1. tetragonal AlAs [P4/nmm]: rVV10 (remark: doubtful: the gap is so narrow that the bands may be crossed or inverted) theoretical band gap 0.07 eV [lab value: AlAs (F-43m): band gap = 2.16 eV]
2. Li2HgSnTeSe3 [Cm]: HISS theoretical band gap 1.76 eV
3. monoclinic Zn$_{2}$Cd$_{2}$OTe$_{3}$ [C2]: r2SCAN0 theoretical band gap 1.71 eV
4. monoclinic ordered SrPb$_{2}$Te$_{2.5}$S$_{0.5}$ [C2/m]: DFT-HSE06 theoretical band gap 1.69 eV
5. trigonal TaNb$_{2}$V$_{2}$N$_{5}$ [P3m1]: DFT-HSE06 theoretical band gap 0.00 eV
6. MgAu2Sn [Fm-3m]: mBEEF theoretical band gap 0.00 eV
7. monoclinic PbNbP$_{2}$O$_{8}$ [C2/m], fixed BaNbP$_{2}$O$_{8}$ cell: DFT-HSE06 (remark: doubtful: a missing or small moment may come from starting with too little spin, or none) theoretical band gap 0.00 eV
8. Na2HgTe2 [I4/mmm]: DD-RSH-CAM theoretical band gap 2.27 eV
9. orthorhombic Sc$_{2}$TiO$_{5}$ [Cmc2$_{1}$]: HSE12 theoretical band gap 5.53 eV
10. tetragonal La$_{3}$Zn$_{2}$ [I4/mmm]: DFT (LDA) theoretical band gap 0.00 eV
11. orthorhombic AgAlSTe [I2$_{1}$2$_{1}$2$_{1}$]: evGW@r2SCAN theoretical band gap 2.28 eV
12. CdGaAsS [R3m], +1% biaxial strain in the (0001) plane: DFT-PBEsol theoretical band gap 0.46 eV